DFT results

With PET-OMAD-S+D3(BJ) (machine-learned potential), we obtain for monoclinic ZrHf3S5Se3 in Pm (+3% uniaxial strain parallel to [100]) an atomic volume of 21.5 Å^3/atom.
With PBE+D3(BJ), we obtain for In2O2BrI in P4mm an atomic volume of 21.0 Å^3/atom.
Calculations on PbZnSeTe in R3m with GGA-PBE yield a harmonic average of the effective mass of holes over crystal directions of 0.591 m0.
Calculations on trigonal CuAgCl2 in P3m1 (-2.4% biaxial strain parallel to (0001)) with GGA-PBE yield a lowest zone-center optical phonon frequency (negative if imaginary) of 21.24 cm-1.
With PBE0@PBE, we obtain for WS2 in P63/mmc a theoretical bandgap of 2.00 eV. In the lab, it shows a band gap of 1.49 eV (scanning tunnelling spectroscopy).
Calculations on orthorhombic Sn3CaBa2O9 in Cmmm with MACE-MPA-0 (machine-learned potential) yield a lowest zone-center optical phonon frequency (negative if imaginary) of -125.9 cm-1.
With r²SCAN, we obtain for trigonal NiCoNa2O4 in P-3m1 a magnetic moment of 0.54 Bohr magnetons per atom.
With GGA-PBEsol, we obtain for monoclinic Fe6Ru in C2/m a theoretical bandgap of 0.00 eV.